| Crystal | Symmetry | Case | Theory | Remark | Result | experiment |
|---|---|---|---|---|---|---|
| CoRuSi₂V₂ (100) | Pmn2₁ | 7.4 Å film | RPBE | doubtful: it includes the strain energy of another functional's geometry | surface energy 2.55 J/m² | - |
| Al3As2Sb | P3m1 | (11-20) surface, 10.3 Å film | SCAN | - | electron affinity 4.51 eV | - |
| Ga4SbAs2P | P-42m | - | DFT-LDA | - | formation energy -0.27 eV per atom | - |
| CuAl3 | Pm-3m | (111) surface, 11.4 Å film | EAM (force field) | - | surface energy 1.09 J/m² | - |
| S₄SnZr | P2/m | freestanding sheet, 1 layer | DFT-LDA | - | ionization potential 6.69 eV | - |
| HfN₃WZr (010) | Imm2 | 8.9 Å film | DFT-LDA | - | density of states within about 0.2 eV of the Fermi level 0.378 states/eV per atom | - |
| NiSiTi (110) | F4̄3m | 9.8 Å film | DFT (PBEsol) | - | surface energy 2.62 J/m² | - |
| Hf₃O₈V | Cm | - | r2SCAN meta-GGA | - | density 7.231 g/cm³; mean distance to the nearest neighbour 1.927 Å; lattice constant a 12.89 Å; lattice constant b 3.909 Å; lattice constant c 6.806 Å; β of the conventional cell 106.9 ° | - |
| PtSSe | P3m1 | - | DFT (PBE) | - | density of states within about 0.4 eV of the Fermi level 0.180 states/eV per atom | - |
| VAl | P4/mmm | (110) surface, 7.6 Å film | DFT (PBE) | - | mean distance to the nearest neighbour 2.613 Å; distance between the film's outermost nuclei 5.803 Å; shortest distance between two atoms 2.554 Å | - |
| BiSSbTe₂ | Pm | - | PET-OMat-S (machine-learned potential) | - | formation energy -0.19 eV per atom | - |
| HfSnO4 | Cm | neutral O vacancy (site 2 of 8), 36-atom cell, from the pure elements | r2SCAN meta-GGA | doubtful: it includes the strain energy of another functional's geometry | formation energy 6.83 eV | - |
| B2 AlRh | Pm3̄m | - | DFT (PBE) | - | lattice constant a 3.001 Å | a = 2.99 Å (CsCl type) |
| ordered BaZr₀.₇₅Ti₀.₂₅O₃ | Im3̄m | - | DFT (PBEsol) | - | volume 14.1 Å³ per atom | - |
| CuTlSe2 | I-42d | - | DFT (PBEsol) | - | formation energy -0.21 eV per atom | formation enthalpy -97.91 kJ/mol (298 K, EMF with Cu4RbCl3I2 solid electrolyte) |
| ordered Cd₀.₅Hg₀.₅S | P4̄m2 | neutral mercury vacancy, 32-atom cell, from the pure elements | PET-OMat-S (machine-learned potential) | - | formation energy 2.64 eV | - |